DFT results

Crystal	Space group	System	experimental value	Theory	Remark	Volume per atom [A^3/atom]
BaCa₂Zn₂CdSn	No. 160	-	-	SG4	-	28.3
C23H6F10O2S2	P-1	-	volume = 12.06 Å³/atom (293 K, diffraction)	PET-MAD-S 1.6+D3(BJ) (machine-learned potential)	doubtful: the cell isn't fully relaxed	11.5
VSi	No. 198	-	-	BEEF-vdW	-	13.2
InGaN2	P-3m1	-	-	DFT (r2SCAN)	-	13.1
α-molybdenum monoboride	-	pressurized to 4 GPa	MoB (I41/amd) at ambient pressure: volume = 10.23 Å³/atom (diffraction)	DFT-LDA	-	9.9
CrMoO₆	No. 123	pressurized to 7.5 GPa	-	DFT-LDA	-	12.1
TaZrTi₂O₈	No. 89	-	-	DFT (PBEsol)	-	10.2
Ir₃B₂	No. 74	uniaxial strain ∥ [001]: -1%	-	MACE-MPA-0 (machine-learned potential)	-	11.8
CSi₄	No. 141	-	-	hybrid DFT (HSE06)	-	15.7
CaMn₂Sb₂	No. 164	-	-	PET-OMat-S (machine-learned potential)	not the ground state; doubtful: it relaxed to a cell whose proportions differ from the given one's by over 8%	26.7
V₆IrCo	No. 139	-	-	DFT (r2SCAN)	-	13.0
Sc₂TiO	No. 194	-	-	SevenNet-l3i5 (machine-learned potential)	-	16.0
SnF4	C2/c	at 3 GPa	SnF4 (I4/mmm) at ambient pressure: volume = 13.01 Å³/atom (diffraction)	HSE06+D3	-	11.1
manganese(III) sulfide (Mn₂S₃)	No. 167	-	-	DFT (r2SCAN)	-	17.1
Zr₂CoAu₃	No. 99	-	-	DFT (r2SCAN)	-	17.8
In₃Ga₃N₃PAs₂	No. 1	-	-	DFT (r2SCAN)	-	18.6